PtNi (space group R-3m), +1% biaxial strain in the (11-20) plane, other dimensions held / LDA+SOC / net magnetization: 0.4 μB per atom [experimental value: unstrained Ni0.5Pt0.5 (alloy, Fm-3m): saturation moment per atom = 0.22 μB (average moment per atom)]
L21 Co$_{2}$GaV / MVS / net magnetization: 0.5 μB per atom [experimental value: saturation moment per atom = 0.48 μB (L2_1 Heusler)]